Calculations on CaRuO2Te in P4/mmm, No. 123 with DFT (PBE) yield a volume of 18 Å³/atom.
With PET-OMAD-S (machine-learned potential), we obtain for InAlAsN in Pmm2, No. 25 (-1.5% biaxial strain in the (001) plane) (remark: doubtful: it relaxed to a cell whose proportions differ from the given one's by over 8%) a volume of 18 Å³/atom.
With GFN1-xTB (tight binding), we obtain for InGa3O6 in R3 a volume of 11 Å³/atom.
Calculations on LaH2Cl in P6/mmm, No. 191 with DFT (PBE) yield a volume of 21 Å³/atom.
Calculations on ordered KBr0.5I0.5 in P4/mmm, No. 123 with r2SCAN meta-GGA yield a volume of 41 Å³/atom.
With DFT (PBE), we obtain for Hf2FeNi3 in P6_3/mmc, No. 194 a volume of 14 Å³/atom.
With GFN1-xTB (tight binding), we obtain for wurtzite InN in P6_3mc, No. 186 (at 3 GPa) a volume of 17 Å³/atom. Experiment gives InN (P63mc) at ambient pressure a volume of 15.39 Å³/atom (diffraction).
With GFN1-xTB (tight binding), we obtain for Si5C3Ge2 in Imm2, No. 44 (+1% uniaxial strain along [001]) (remark: doubtful: it relaxed to a cell whose proportions differ from the given one's by over 8%) a volume of 15 Å³/atom.
With DFT (PBEsol), we obtain for alpha-GeTe in R3m (-1.6% biaxial strain in the (10-10) plane) a volume of 26 Å³/atom. In the lab, unstrained GeTe (Fm-3m) shows a volume of 27.16 Å³/atom (diffraction).
Calculations on AuCuO in Cmme, No. 67 with DFT (PBE) yield a volume of 16 Å³/atom.
Calculations on CaCl2-type CaBr2 in Pnnm (-0.5% uniaxial strain along [010]) with PET-OMat-S (machine-learned potential) yield a volume of 34 Å³/atom. Experimentally, unstrained CaBr2 (Pnnm) has a volume of 32.74 Å³/atom (diffraction).
With r²SCAN+rVV10, we obtain for Mn in Fm-3m, No. 225 (remark: doubtful) a volume of 10 Å³/atom. When Mn (I-43m) is measured, the volume is 12.20 Å³/atom (diffraction).
Calculations on TiGe3O6 in P4/mmm, No. 123 with SevenNet-l3i5 (machine-learned potential) yield a volume of 11 Å³/atom.
With PET-OMat-S (machine-learned potential), we obtain for CdHfSi2O7 in C2, No. 5 a volume of 13 Å³/atom.
With MACE-MPA-0 (machine-learned potential), we obtain for MnFeNi6 in P4/mmm, No. 123 (-0.8% biaxial strain in the (001) plane) a volume of 11 Å³/atom.
With DFT (PBE), we obtain for CdScAlTe4 in I-4, No. 82 a volume of 35 Å³/atom.
Calculations on BaFe2TiO6 in R-3c, No. 167 with PBE+U yield a volume of 15 Å³/atom.
Calculations on Co3NiSi4 in R3, No. 146 (at 1.5 GPa) with GFN1-xTB (tight binding) yield a volume of 12 Å³/atom.
Calculations on orthorhombic perovskite BaTiO3 with DFT-LDA yield a volume of 12 Å³/atom. Experiment gives it a volume of 12.85 Å³/atom (diffraction).
With SevenNet-0 (machine-learned potential), we obtain for Mn2FePd3 in Cmmm, No. 65 (remark: doubtful: it relaxed to a cell whose proportions differ from the given one's by over 8%) a volume of 13 Å³/atom.
With DFT (PBEsol), we obtain for HfW in R-3m, No. 166 a volume of 18 Å³/atom.
Calculations on ordered Zn0.5Cd0.5Ga2O4 in F-43m, No. 216 (at 2.5 GPa) with CHGNet 0.3.0 (machine-learned potential) yield a volume of 11 Å³/atom.
Calculations on hexagonal CuSe (at 2.5 GPa) with optB88-vdW yield a volume of 20 Å³/atom. In the lab, CuSe (P63/mmc) at ambient pressure shows a volume of 19.31 Å³/atom (diffraction).
Calculations on ordered W0.75Mo0.25Ge0.25Si1.75 in I4mm, No. 107 (-3% biaxial strain in the (110) plane) with SevenNet-0 (machine-learned potential) yield a volume of 14 Å³/atom.